DFT (LDA) predicts that L12 PtCu3 (+1.5% biaxial strain in the (111) plane, other dimensions held) has a density of states within about 0.2 eV of the Fermi level of 0.458 states/eV per atom and a mean Fermi velocity of 5.225 10⁵ m/s.
WC gives tetragonal MoW2 [I4/mmm] a density of states within about 0.2 eV of the Fermi level of 0.521 states/eV per atom and a mean Fermi velocity of 7.312 10⁵ m/s.
DFT-r2SCAN predicts that rhombohedral Ag2Sn [R-3m] has a density of states within about 0.2 eV of the Fermi level of 0.284 states/eV per atom, a Drude plasma energy (mean over directions) of 7.978 eV, a Drude plasma energy (in the basal plane) of 8.440 eV, a Drude plasma energy (along c) of 6.961 eV, a resistivity times mean free path, ρλ (mean over directions) of 10.22 10⁻¹⁶ Ω m² and a resistivity times mean free path, ρλ (in the basal plane) of 9.174 10⁻¹⁶ Ω m².
LAK predicts that FeSi-type PtAl (at 7.5 GPa) has a density of states within about 0.2 eV of the Fermi level of 0.177 states/eV per atom.
DFT-PBEsol gives Ti2InC [P63/mmc] a density of states within about 0.2 eV of the Fermi level of 0.303 states/eV per atom.
DFT-PBE gives NbZn2 [Fd-3m] (on the lattice of ZrZn2) a density of states within about 0.2 eV of the Fermi level of 0.462 states/eV per atom.
DFT-PBE gives cubic NiMo [Pm-3m] a density of states within about 0.2 eV of the Fermi level of 1.584 states/eV per atom, a Drude plasma energy (mean over directions) of 6.541 eV and a resistivity times mean free path, ρλ (mean over directions) of 4.754 10⁻¹⁶ Ω m².
DFT-PBE predicts that WC-type molybdenum monocarbide has a density of states within about 0.2 eV of the Fermi level of 0.219 states/eV per atom and a mean Fermi velocity of 5.513 10⁵ m/s.
DFT-PBEsol predicts that rutile osmium(IV) oxide has a density of states within about 0.2 eV of the Fermi level of 0.474 states/eV per atom, a Drude plasma energy (mean over directions) of 3.466 eV, a Drude plasma energy (in the basal plane) of 3.515 eV, a Drude plasma energy (along c) of 3.365 eV, a resistivity times mean free path, ρλ (mean over directions) of 15.17 10⁻¹⁶ Ω m² and a resistivity times mean free path, ρλ (in the basal plane) of 14.77 10⁻¹⁶ Ω m².
DFT-PBEsol predicts that Cu [Fm-3m] has a density of states within about 0.2 eV of the Fermi level of 0.298 states/eV per atom and a mean Fermi velocity of 10.87 10⁵ m/s.
DFT-PBEsol gives full-Heusler ScPd2Sn a density of states within about 0.2 eV of the Fermi level of 0.483 states/eV per atom, a mean Fermi velocity of 4.929 10⁵ m/s, a shear modulus (Hill average) of 35.59 GPa, a Young's modulus (Hill average) of 98.55 GPa, an elastic constant C11 of 159.5 GPa and an elastic constant C12 of 133.7 GPa.
vdW-DF-cx predicts that rock-salt zirconium(III) nitride (+1.5% uniaxial strain along [110]) has a density of states within about 0.2 eV of the Fermi level of 0.329 states/eV per atom, a mean Fermi velocity of 10.18 10⁵ m/s, a Drude plasma energy (mean over directions) of 8.791 eV and a resistivity times mean free path, ρλ (mean over directions) of 6.671 10⁻¹⁶ Ω m². Experiment gives ZrN (Fm-3m) a plasma energy of 7.66 eV (film, 295 K, Drude-Lorentz fit to published optical spectra).
DFT-PBE predicts that orthorhombic BaGe (barium monogermanide) [Cmcm] (on the lattice of BaSi) has a density of states within about 0.2 eV of the Fermi level of 0.382 states/eV per atom.
DFT-PBE predicts that cubic Ta (elemental tantalum) [Im-3m] has a density of states within about 0.2 eV of the Fermi level of 1.341 states/eV per atom, a mean Fermi velocity of 5.917 10⁵ m/s, a Drude plasma energy (mean over directions) of 8.760 eV and a resistivity times mean free path, ρλ (mean over directions) of 4.288 10⁻¹⁶ Ω m². As measured, it has a plasma energy of 6.2 eV.
DFT-PBEsol predicts that cubic ScPt [Pm-3m] (on the lattice of ScCu) has a density of states within about 0.2 eV of the Fermi level of 0.621 states/eV per atom, a Drude plasma energy (mean over directions) of 7.572 eV and a resistivity times mean free path, ρλ (mean over directions) of 6.798 10⁻¹⁶ Ω m².
DFT-PBEsol predicts that RhO2 [P42/mnm] (-4.5% biaxial strain in the (110) plane, other dimensions held) has a density of states within about 0.2 eV of the Fermi level of 0.513 states/eV per atom, a Drude plasma energy (mean over directions) of 3.937 eV, a resistivity times mean free path, ρλ (mean over directions) of 10.88 10⁻¹⁶ Ω m², an energy relative to the unstrained cell of 107.9 meV/atom and a mean in-plane stress, positive in tension of -42.33 GPa.
DFT (LDA) predicts that HfNb3N4 [P-6m2] has a density of states within about 0.2 eV of the Fermi level of 0.183 states/eV per atom.
DFT-PBEsol gives L12 LaPd3 a density of states within about 0.2 eV of the Fermi level of 0.236 states/eV per atom, a Drude plasma energy (mean over directions) of 4.585 eV and a resistivity times mean free path, ρλ (mean over directions) of 18.62 10⁻¹⁶ Ω m².
revPBE predicts that tetragonal ordered Hf0.5Zr0.5C [P4/mmm] (on the lattice of HfTaC2) has a density of states within about 0.2 eV of the Fermi level of 0.134 states/eV per atom.
r2SCAN+D3(BJ) predicts that trigonal Al3N2Sb [P3m1] has a density of states within about 0.2 eV of the Fermi level of 0.138 states/eV per atom, a Drude plasma energy (mean over directions) of 5.791 eV, a Drude plasma energy (in the basal plane) of 7.065 eV, a Drude plasma energy (along c) of 0.884 eV, a resistivity times mean free path, ρλ (mean over directions) of 23.35 10⁻¹⁶ Ω m² and a resistivity times mean free path, ρλ (in the basal plane) of 16.30 10⁻¹⁶ Ω m².
RPBE gives tetragonal LaC2 [I4/mmm] (+2% uniaxial strain along [110]) a density of states within about 0.2 eV of the Fermi level of 0.344 states/eV per atom and a mean Fermi velocity of 6.982 10⁵ m/s.
DFT-r2SCAN gives gamma-TiCu a density of states within about 0.2 eV of the Fermi level of 0.582 states/eV per atom and a mean Fermi velocity of 3.896 10⁵ m/s.
r2SCAN+SOC gives rhombohedral TiTaC [R3m] a density of states within about 0.2 eV of the Fermi level of 0.655 states/eV per atom and a mean Fermi velocity of 3.698 10⁵ m/s.
optB88-vdW gives C15 Pt2La [Fd-3m] a density of states within about 0.2 eV of the Fermi level of 0.385 states/eV per atom.